We ran PBE+D3(BJ) on a two-dimensional (2D) nanosheet of monoclinic NaLiNb2Br12 (Pc) (thickness of 2 layers) and found that its direction-averaged hole mass m_h (harmonic mean) is 1.609 m₀. When the (001) surface of wolframite InTaO4 (P2/c) (10.3 Å film) is calculated with DFT-PBEsol, the IP is 6.8 eV. When monoclinic iridium ditelluride (C2/m) is calculated with DFT (LDA), the computed band gap is 0.0 eV. Experiment gives it a band gap of 0 eV (a metal, no gap). When monoclinic Hf2GeSi3N8 (Pm) is calculated with PET-MAD-S 1.6+D3(BJ) (machine-learned potential), the E_f is -1.1 eV/atom. We ran PBE0@PBE on tetragonal Tl2CdSnTe4 (I-42m) and found that its computed band gap is 1.5 eV. When the (100) surface of rammelsbergite (NiAs2) (Pnnm) (4.7 Å film) is calculated with MACE-MPA-0 (machine-learned potential), the surface energy is 1.2 J/m^2. When a neutral Cd-on-Zn antisite (site 2 of 2) in Mg2CdZnO4 (Cm) (32-atom cell) is calculated with DFT-r2SCAN, the mean radial displacement of the defect's first coordination shell (positive outward) is 0.093 Å and the maximum host-atom displacement Δr_max is 0.104 Å. When hexagonal Fe2GeSi (P-6m2) is calculated with DFT-PBEsol, the atomic volume is 13 A^3/atom.